First-principles data

PET-OMat-S (machine-learned potential) predicts that Sc₄InYN₆ (space group C2/m, #12) has a mean atomic volume of 12.3 Å³ per atom.
LDA gives In3GaSbPAs2 (space group Cm) a mean atomic volume of 26.9 Å³ per atom.
optPBE-vdW gives Zr6In3CAs2 (space group Cm) a mean atomic volume of 21.7 Å³ per atom.
mBEEF gives Ba₂ZrGeO₆ (space group Fm3̄m, #225) a mean atomic volume of 13.3 Å³ per atom.
WC gives RbTcF₆ (space group Fm3̄m, #225) (under biaxial strain of +2% in the (110) plane) a mean atomic volume of 25.6 Å³ per atom.
r²SCAN gives AgHg₂AlSe₄ (space group I4̄2m, #121) a mean atomic volume of 27.0 Å³ per atom.
r²SCAN gives LaAgCu4 (space group F-43m) a mean atomic volume of 15.9 Å³ per atom.
GGA-PBEsol gives Nb₄WCN₄ (space group P6̄m2, #187) a mean atomic volume of 10.6 Å³ per atom.
PET-OMat-S (machine-learned potential) gives Zn4S2SeTe (space group Pm) a mean atomic volume of 23.2 Å³ per atom.
optPBE-vdW predicts that Pt₅Ni (space group Amm2, #38) has a mean atomic volume of 15.3 Å³ per atom.
r²SCAN gives MoRh₆Ga (space group P4/mmm, #123) a mean atomic volume of 13.9 Å³ per atom.
SevenNet-l3i5 (machine-learned potential) gives Mn₂As₇P (space group P1, #1) a mean atomic volume of 18.7 Å³ per atom.
r²SCAN+SOC gives Cs₄TlCl₅ (space group I4, #79) (ε_[100] = +2.4%, uniaxial) a mean atomic volume of 41.4 Å³ per atom.
PET-OMat-S (machine-learned potential) gives Ti₂SiSn (space group I4̄m2, #119) a mean atomic volume of 17.1 Å³ per atom.
GGA-PBEsol gives L1₁-ordered PtCu (under 3 GPa pressure) a mean atomic volume of 13.2 Å³ per atom.
r²SCAN+D4 predicts that β-NaFeO2-type magnesium silicon nitride (under biaxial strain of +0.8% in the (001) plane) has a mean atomic volume of 10.6 Å³ per atom.
GAM predicts that SrCaAg₃In (space group Cm, #8) has a mean atomic volume of 28.3 Å³ per atom.
GGA-PBEsol predicts that La₄Mg₃Ga (space group R3̄m, #166) (ε_[11̄00] = +3%, uniaxial) has a mean atomic volume of 28.9 Å³ per atom.
HISS gives titanium(III) nitride (space group P6̄m2, #187) a mean atomic volume of 9.6 Å³ per atom. When TiN (Fm-3m) is measured, the volume is 9.49 Å³/atom (diffraction).
HSE12 gives Ag3Cd2BiO6 (space group C2/m) (-1% biaxial strain in the (010) plane) a mean atomic volume of 15.5 Å³ per atom.
r²SCAN gives Ti₂AuNiAl₂ (space group P6̄m2, #187) a mean atomic volume of 15.1 Å³ per atom.
LDA gives CsHgInI₆ (space group P312, #149) a mean atomic volume of 45.6 Å³ per atom.
r²SCAN predicts that Ru₃CN₂ (space group Amm2, #38) has a mean atomic volume of 10.6 Å³ per atom.
GFN1-xTB (tight binding) predicts that GeSi₂ (space group P3̄m1, #164) has a mean atomic volume of 22.8 Å³ per atom.
GGA-PBEsol gives FePb₂ (space group P4₂/mnm, #136) (remark: not the ground state) a mean atomic volume of 23.6 Å³ per atom.
r²SCAN gives Rb₂LaAgI₆ (space group P3̄m1, #164) a mean atomic volume of 45.1 Å³ per atom.
r²SCAN+D3(BJ)+SOC predicts that LaYCu₂Si₂ (space group P3̄m1, #164) has a mean atomic volume of 19.6 Å³ per atom.
r²SCAN+rVV10 gives Ge2BiSbTe5 (space group R3m) a mean atomic volume of 31.1 Å³ per atom.
HSE gives Rb2TaMnF6 (space group Fm-3m) a mean atomic volume of 16.2 Å³ per atom.
r²SCAN gives periclase (magnesium monoxide) (under biaxial strain of +3.6% in the (110) plane) a mean atomic volume of 9.8 Å³ per atom. When unstrained MgO (Fm-3m) is measured, the volume is 9.31 Å³/atom (296 K, diffraction).
r²SCAN predicts that Ra₄AsP₃H₄ (space group R3m, #160) has a mean atomic volume of 27.6 Å³ per atom.
BLYP gives RuGe₂ (space group C2/m, #12) (ε_[100] = +0.5%, uniaxial) a mean atomic volume of 17.2 Å³ per atom.